Simulation summary

Within r2SCAN meta-GGA, Pb2BiNbO6 [Amm2] (-3% biaxial strain in the (010) plane, other dimensions held) is found to have a conduction-band effective mass of 0.56 mₑ.
SrMgF<sub>4</sub> (strontium magnesium fluoride) [Cmc2<sub>1</sub>] (-2% biaxial strain in the (001) plane) was studied in DFT (PBE) (remark: doubtful), where its hole effective mass (harmonic mean over directions) equals 6.551 mₑ.
Within SevenNet-l3i5 (machine-learned potential), CoAs (cobalt arsenide) [P6<sub>3</sub>/mmc] is found to have a Hill-averaged shear modulus G<sub>H</sub> of 57.57 GPa, a VRH Young's modulus of 154.6 GPa, a relative energy vs. the Pnma polymorph of 29.85 meV per atom, a Poisson's ratio ν<sub>H</sub> in the Hill approximation of 0.342, a polycrystalline longitudinal sound velocity of 5.464 km/s and a S-wave velocity of the polycrystalline material of 2.675 km/s.
Within PBEsol+D3(BJ)-ATM, ordered Zr<sub>0.5</sub>Ti<sub>0.5</sub>O<sub>2</sub> [I-4m2] (+1% biaxial strain in the (001) plane) is found to have a hole effective mass (harmonic mean over directions) of 2.319 mₑ, a strain energy of 2.121 meV per atom and an average in-plane normal stress (+ tensile, − compressive) of 2.700 GPa.
WReSe<sub>4</sub> [P-6m2] was studied in MACE-MPA-0 (machine-learned potential) (remark: doubtful: it includes the strain energy of another functional's geometry), where its formation energy equals -0.3 eV per atom.
Within DFT (PBE), ZrSi2O6 [C2] is found to have an average distance from the Zr site to its 4 nearest neighbors of 1.964 Å.
Within DFT (PBEsol), Ti<sub>2</sub>Ge [Fd-3m] is found to have a cell volume per atom of 17 Å³ per atom.
marcasite-type ruthenium diantimonide (+2% biaxial strain in the (001) plane, other dimensions held) was studied in DFT (PBEsol), where its lowest zone-centre optic mode frequency (negative when imaginary) equals 85.74 cm-1.
BaFe<sub>2</sub>HfO<sub>6</sub> [P4/mmm] was studied in MACE-MPA-0 (machine-learned potential) (remark: without LO-TO splitting), where its highest Γ-point phonon frequency equals 640 cm-1.
Within r²SCAN0, Na<sub>2</sub>GeO<sub>3</sub> (sodium germanate) [Cmc2<sub>1</sub>] is found to have a calculated E<sub>gap</sub> of 6.0 eV.
CoPdPt [I4mm] was studied in DFT (PBEsol), where its density of states within about 0.2 eV of the Fermi energy equals 0.959 states/eV per atom, its mean Fermi velocity ⟨v<sub>F</sub>⟩ equals 3.868 10⁵ m/s, its spin polarization near the Fermi level equals -63.07 % and its largest single-site spin moment (m<sub>max</sub>) equals 2.103 μB.
HfTi<sub>5</sub>N<sub>6</sub> [P2/m] was studied in DFT-LDA (remark: doubtful: it includes the strain energy of another functional's geometry), where its formation energy equals -2.4 eV per atom.
Mg2YCSb [P4/mmm] was studied in PET-OMAD-S (machine-learned potential), where its Hill-averaged shear modulus G<sub>H</sub> equals 61.27 GPa, its VRH Young's modulus equals 145.9 GPa, its Poisson's ratio ν<sub>H</sub> in the Hill approximation equals 0.191, its polycrystalline longitudinal sound velocity equals 5.857 km/s, its S-wave velocity of the polycrystalline material equals 3.620 km/s and its Debye temperature Θ<sub>D</sub> from the average sound velocity equals 443.4 K.
eta2-AlCu (+1.2% biaxial strain in the (100) plane) was studied in DFT (PBE), where its maximum distance from Al to its first-shell neighbors equals 3.102 Å and its lattice strain Δd/d<sub>0</sub> of the (100) planes equals -0.786 %.
Within PET-OMat-S (machine-learned potential), MnCoPt<sub>2</sub> [Pmmm] is found to have a formation energy of -0.2 eV per atom.
AgCu2Sn [P-6m2] (+0.8% biaxial strain in the (0001) plane) was studied in DFT-LDA, where its density of states within about 0.2 eV of the Fermi energy equals 0.416 states/eV per atom, its mean Fermi velocity ⟨v<sub>F</sub>⟩ equals 9.243 10⁵ m/s, its strain energy equals 1.289 meV per atom and its average in-plane normal stress (+ tensile, − compressive) equals 1.263 GPa.
Within DFT (PBE), Fe<sub>13</sub>Rh<sub>6</sub>Pd<sub>7</sub> [R-3] is found to have a cell volume per atom of 14 Å³ per atom.
Within DFT (PBE), SrPbHfZrO<sub>6</sub> [R3m] is found to have a cell volume per atom of 15 Å³ per atom.
Within PBEsol+D3(BJ), Cd3MgS2Se2 [Cmm2] is found to have a hole effective mass (harmonic mean over directions) of 0.331 mₑ.
CaMg4Hf [P-6m2] was studied in revPBE, where its calculated E<sub>gap</sub> equals 0.0 eV.
Within HSEsol, cubic barium titanate [Pm-3m] is found to have a calculated direct band gap of 3.176 eV. In the lab, it shows a band gap of 3.41 eV (thermal gap from high-temperature equilibrium conductivity (above 600 C), conductivity minimum vs PO2).
Within DFT (PBE), PtNi<sub>3</sub>GeSi<sub>3</sub> [Pm] is found to have a formation energy of -0.5 eV per atom.
Within PBE0@PBE, HfSnO<sub>4</sub> [P-4m2] (at 3 GPa) is found to have a calculated direct band gap of 4.527 eV.
La<sub>2</sub>FeAlO<sub>6</sub> [P4/mmm] (at 4.5 GPa) was studied in DFT (PBE) (remark: doubtful), where its largest single-site spin moment (m<sub>max</sub>) equals 2.233 μB.
Within r2SCAN meta-GGA, W (tungsten) is found to have a C44 of 147.3 GPa, a Poisson's ratio ν<sub>H</sub> in the Hill approximation of 0.293, a polycrystalline longitudinal sound velocity of 5.293 km/s, a S-wave velocity of the polycrystalline material of 2.861 km/s and a Debye temperature Θ<sub>D</sub> from the average sound velocity of 379.6 K. Experimentally, it has a C44 of 160 GPa (bcc), a Poisson's ratio of 0.28 (polycrystal, 295 K), a longitudinal speed of sound of 5410 m/s (polycrystal, drawn), a transverse speed of sound of 2.9 km/s and a Debye temperature of 315 K (bcc, calorimetric).
Within DFT-LDA, a two-dimensional crystal of GeSe (germanium selenide) (+3% uniaxial strain along a shortest lattice vector, other dimensions held) is found to have a VBM depth below vacuum of 4.7 eV.
Within revTPSS, SrAl<sub>2</sub>PbO<sub>6</sub> [P4/mmm] is found to have a density of states within about 0.2 eV of the Fermi energy of 0.564 states/eV per atom.
ordered ZnS<sub>0.5</sub>Se<sub>0.5</sub> [R3m] was studied in r2SCAN meta-GGA (remark: without LO-TO splitting), where its highest Γ-point phonon frequency equals 333 cm-1.
Within DFT (PBE), TaNbC2 [P4/mmm] (remark: doubtful) is found to have a mean Fermi velocity ⟨v<sub>F</sub>⟩ of 8.499 10⁵ m/s.
A two-dimensional crystal of P (phosphorus) (+1.6% uniaxial strain along a shortest lattice vector) was studied in DFT (PBEsol) (remark: without LO-TO splitting), where its highest Γ-point phonon frequency equals 455 cm-1.
Within SevenNet-l3i5 (machine-learned potential), ordered Mg<sub>0.375</sub>Zn<sub>0.625</sub>O [Pm] (Pm order with 42% unlike pairs) is found to have a cell volume per atom of 12 Å³ per atom.
AuInS2 [P3m1] was studied in PET-MAD-S 1.6 (machine-learned potential) (remark: without LO-TO splitting), where its highest Γ-point phonon frequency equals 308 cm-1.